Computed values

Within HSEsol, NbW3S4Se4 (Imm2) is found to have a density of states within about 0.4 eV of the Fermi energy of 0.229 states/eV per atom.

orthorhombic Ta$_6$CrOsRu$_4$ (Immm) (at 6 GPa) was studied in HSE06, where its theoretical energy band gap equals 0.00 eV.

Within HSE06, trigonal TaRu$_2$P$_2$ (P$\bar{3}$m1) (keeping the TaNi$_2$P$_2$ lattice) is found to have a density of states within about 0.2 eV of the Fermi energy of 0.374 states/eV per atom.

In experiments on NbS2 (phase not stated), the band gap is 0 eV (a metal, no gap). hexagonal NbS$_2$ (P6$_3$mc) was studied in r2SCAN+D3(BJ), where its theoretical energy band gap equals 0.00 eV.

Within PBEsol+U, rhombohedral Ca$_2$NiPdO$_6$ (R$\bar{3}$) (R$\bar{3}$ site ordering, fraction of unlike pairs = 0%) (remark: doubtful: it includes the strain energy of another functional's geometry) is found to have an energy relative to the R3 ordering of 9.343 meV/atom.

Lu2Rh5B4 (Fmmm) was studied in HSEsol+SOC, where its mean atomic volume equals 12.8 Å³/atom.

Within PBEsol, tetragonal Cs$_2$ScBr$_5$ (P4/mmm) is found to have a G$_H$ of 6.16 GPa, a Young's modulus (Voigt–Reuss–Hill average) of 15.59 GPa, an elastic stiffness constant C$_{11}$ of 19.38 GPa, an elastic stiffness constant C$_{12}$ of 1.82 GPa and an elastic stiffness constant C$_{13}$ of 5.65 GPa.

Within PBEsol, monoclinic Ir$_8$Ni$_3$ (C2/m) (+1.5% strain applied along the [001] axis) is found to have a density of states within about 0.4 eV of the Fermi energy of 1.196 states/eV per atom, an energy difference ΔE with respect to the unstrained lattice of 3.107 meV/atom and a uniaxial stress σ (positive in tension) of 5.138 GPa.

triclinic HgMg$_2$Zn$_2$STe$_4$ (P1) was studied in r²SCAN, where its directional harmonic mean hole mass ⟨1/m$_h$*⟩⁻¹ equals 0.350 mₑ.

Within HSE06, monoclinic Ti$_4$CoSe$_8$ (C2/m) is found to have a magnetic moment per atom of 0.10 μB per atom.

tetragonal CuTi$_2$Sb$_3$ (P$\bar{4}$m2) was studied in WC, where its theoretical energy band gap equals 0.00 eV.

tetragonal Fe$_2$ZnSi (P4/mmm) was studied in LDA (VWN), where its density of states within about 0.2 eV of the Fermi energy equals 0.928 states/eV per atom, its ⟨v$_F$⟩ equals 2.795 10⁵ m/s, its spin polarization around the Fermi energy equals -62.23 % and its highest spin moment of any atom equals 0.681 μ_B.

tetragonal Pd$_6$NiBi (P4/mmm) was studied in PBEsol, where its magnetic moment per atom equals 0.15 μB per atom.

HfFeCoIn (F-43m) was studied in r²SCAN, where its mean atomic volume equals 14.7 Å³/atom.

triclinic Ni$_{12}$AlAgCu$_2$ (P$\bar{1}$) (biaxially strained by +3% in the (010) plane) was studied in PBEsol, where its density of states within about 0.4 eV of the Fermi energy equals 1.357 states/eV per atom, its spin polarization around the Fermi energy equals -40.90 %, its highest spin moment of any atom equals 0.481 μ_B, its energy difference ΔE with respect to the unstrained lattice equals 14.22 meV/atom and its half-trace of the in-plane stress tensor (compression negative) equals 6.349 GPa.

tetragonal MgCdHg$_2$S$_4$ (P4mm) was studied in PET-MAD-S 1.6 (machine-learned potential), where its lowest Γ-point phonon frequency excluding acoustic modes (imaginary reported as negative) equals 36.68 cm⁻¹.

orthorhombic Ge$_2$SnSiO$_8$ (Pmmm) (uniaxial ε_[001] = +2%, ε$_⊥$ = 0) was studied in evGW0@PBEsol, where its theoretical energy band gap equals 3.83 eV.

Within r²SCAN, monoclinic C$_5$Cl$_3$MnO$_5$Sn (P2$_1$/c) (biaxially strained by -2% in the (001) plane) is found to have a theoretical energy band gap of 3.88 eV.

Within HSE06, trigonal CaPb$_2$S$_3$ (P$\bar{3}$m1) (keeping the CaSn$_2$S$_3$ lattice) is found to have a bulk modulus K of 70 GPa.

Within PBEsol, an isolated sheet of ZnIn$_2$S$_4$ is found to have a lattice parameter a of 3.862 angstrom, a ⟨d$_{NN}$⟩ of 2.412 angstrom and a vertical height h between the lowest and highest atoms of 9.416 angstrom.

monoclinic K$_2$Li$_2$HfS$_4$ (C2/m) (keeping the K$_2$Li$_2$HfSe$_4$ lattice) was studied in PET-OMAD-S+D3(BJ) (machine-learned potential), where its G$_H$ equals 17.61 GPa, its Young's modulus (Voigt–Reuss–Hill average) equals 41.73 GPa, its isotropic Poisson ratio (VRH) equals 0.185, its longitudinal acoustic velocity (polycrystalline average) equals 3.699 km s⁻¹, its transverse elastic wave velocity in the polycrystal equals 2.300 km s⁻¹ and its Debye temperature from elastic wave velocities equals 268.9 K.

orthorhombic Cu$_4$P$_2$O$_9$ (Pnma) was studied in r2SCAN+rVV10 (remark: doubtful: it includes the strain energy of another functional's geometry), where its formation enthalpy equals -1.58 eV atom⁻¹.

anti-rutile Ti$_2$N was studied in PBEsol, where its density of states within about 0.2 eV of the Fermi energy equals 0.477 states/eV per atom.

Within PBEsol, Sr2SH2 (P-3m1) is found to have a transverse elastic wave velocity in the polycrystal of 2.898 km s⁻¹ and a Debye temperature from elastic wave velocities of 350.0 K.

Experimentally, unstrained LaOBr (P4/nmm) has a band gap of 5.35 eV (powder, diffuse reflectance). Within r2SCAN+D3(BJ), tetragonal LaOBr (P4/nmm) (keeping the YOBr lattice) is found to have a theoretical energy band gap of 3.98 eV.

ZrPtNi3Pd (Cm) (Cm order with 42% unlike pairs) was studied in r²SCAN, where its D$_{calc}$ equals 11.60 g cm⁻³, its ⟨d$_{NN}$⟩ equals 2.512 angstrom, its lattice parameter a equals 8.442 angstrom, its lattice parameter b equals 4.808 angstrom, its lattice parameter c equals 8.451 angstrom and its conventional unit-cell parameter β equals 108.3 deg.

Within PBEsol, monoclinic LiMnS$_2$ (C2/m) (at 6 GPa) is found to have a density of states within about 0.4 eV of the Fermi energy of 0.566 states/eV per atom and a highest spin moment of any atom of 2.134 μ_B.

Within PET-OMAD-S+D3(BJ) (machine-learned potential), monoclinic Al$_2$SeSCl$_2$ (Pm) (-2.4% strain applied along the [010] axis) is found to have a mean atomic volume of 22.9 Å³/atom.

Within PBEsol, rhombohedral NiAg$_2$Cu$_4$ (R3m) (at 5 GPa) is found to have a mean atomic volume of 12.5 Å³/atom.

orthorhombic Ru$_3$CuPtNi$_7$ (Pmmm) was studied in PBEsol, where its bulk modulus K equals 258 GPa.

Within WC, SrCa2N2 (P-3m1) is found to have a directional harmonic mean hole mass ⟨1/m$_h$*⟩⁻¹ of 1.442 mₑ, a G$_H$ of 33.82 GPa, a Young's modulus (Voigt–Reuss–Hill average) of 87.57 GPa, an elastic stiffness constant C$_{11}$ of 133.7 GPa and an elastic stiffness constant C$_{12}$ of 53.83 GPa.

orthorhombic HRhS$_2$ (Pmn2$_1$) (biaxially strained by -0.8% in the (010) plane) was studied in HSE06+D3, where its first-shell Rh bond distance (max.) equals 2.362 angstrom and its lattice strain Δd/d$_0$ of the (010) planes equals 0.976 %.